DFT results

Q: What does GLLB-SC give for orthorhombic HfO6Pb2Sn (space group Pmm2)?
A: The theoretical minimum vertical band gap is 4.793 eV.

Task: estimate the GGA-PBEsol result for monoclinic CoNi2RuSi8 (space group Cm) (uniaxial strain ∥ [100]: +3%, transverse dimensions constant).
Answer: average nearest-neighbor distance 2.338 Å, shortest bond length from Co to its first coordination sphere 2.309 Å and maximum first-shell bond length around cobalt 2.351 Å

Q: What does PET-OMAD-S+D3(BJ) (machine-learned potential) give for Ba3AlAs3 (space group Cmce) (+4.5% biaxial strain in the (001) plane)?
A: The average volume per atom is 32.6 Å3/atom.
In the lab, unstrained Ba3AlAs3 (Cmce) shows a volume of 32.33 Å³/atom (200 K, diffraction).

Q: What does r²SCAN give for Sr2CoWO6 (space group Fm-3m) (at 2 GPa)?
A: The magnetic moment per atom is 0.30 μB per atom.